[r2SCAN+D4] Zn3SSe2 (P3m1, no. 156), neutral vacancy on the Zn sublattice (V_Zn) (site 4 of 6), 36 atoms per supercell (remark: doubtful): total spin moment per cell = 0.267 μ_B, largest local magnetic moment (spin contribution) = 0.042 μ_B
[rVV10] ZrTiSe2Te2 (Pm), sheet, 2 layers: electronic DOS in a window of about ±0.2 eV centered on the Fermi energy = 0.314 states/eV per atom
[GW (G0W0@r2SCAN)] Pb4MgS3Se2 (I4mm): calculated bandgap energy = 1.3 eV
[PBEsol+DMFT] Ti2WRh, film with its surfaces parallel to the (110) planes, thickness ~9 Å, Hf replacing the outermost Ti atoms: calculated bandgap energy = 0.0 eV
[DFT (PBEsol)] NbV4Pt5 (P4/mmm, no. 123), (110) surface, 7.6 Å slab: electronic DOS in a window of about ±0.2 eV centered on the Fermi energy = 1.273 states/eV per atom
[r2SCAN meta-GGA] Ca3Ga2O6 (I4/mmm, no. 139), (101) surface, 7.4 Å slab: IP = 5.6 eV
[HISS] InAl3P4 (Cm, no. 8), (010) surface, 5.9 Å slab: CBM depth below vacuum = 4.2 eV
[HSE06 hybrid DFT] Pb2CdSe3 (P-3m1, no. 164), (10-10) surface, 3.6 Å slab: IP = 4.8 eV
[MS1] hcp elemental iron, Ru at a substitutional site (Ru_Fe), 1 out of 36 (remark: doubtful: it includes the strain energy of another functional's geometry): ΔE_sub = -5.6 eV
[OFR2] IrNi2 (I4/mmm): electronic DOS in a window of about ±0.2 eV centered on the Fermi energy = 1.698 states/eV per atom, Fermi-surface average of vF = 3.004 10⁵ m/s
[vdW-DF3-opt2] Ir2Rh (I4/mmm), (101) surface, 10.5 Å film: calculated bandgap energy = 0.0 eV
[r2SCAN meta-GGA] cobalt metal (Fm-3m, no. 225): electronic DOS in a window of about ±0.4 eV centered on the Fermi energy = 0.766 states/eV per atom, spin polarisation near the Fermi level = -68.76 %, largest local magnetic moment (spin contribution) = 1.914 μ_B [expt.: Co (cubic close-packed (fcc), nanocrystalline, Fm-3m): ordered moment = 1.8 μB (film, 21.6 nm, for Co, 300 K, SQUID magnetometry)]
[DFT (PBEsol)] Mg6In2N (Fm-3m), (111) surface, 10.2 Å film: electronic DOS in a window of about ±0.2 eV centered on the Fermi energy = 0.511 states/eV per atom
[MS-PBEl] ZnGaAlS4 (I-4, no. 82), substitutional Cd impurity at the Zn site (Cd_Zn), 1 out of 5: calculated largest Eg near the Fermi energy = 3.396 eV, calculated gap between the highest occupied and lowest unoccupied levels = 3.396 eV
[r2SCAN meta-GGA] SrAg5Se4 (Immm, no. 71), neutral vacancy on the Se sublattice (V_Se) (4-fold site), 30 atoms per supercell: electronic DOS in a window of about ±0.4 eV centered on the Fermi energy = 0.269 states/eV per atom
[MS-B86bl] Mg2RhAu (P4/mmm, no. 123), (110) surface, 6.9 Å slab: electronic DOS in a window of about ±0.2 eV centered on the Fermi energy = 0.458 states/eV per atom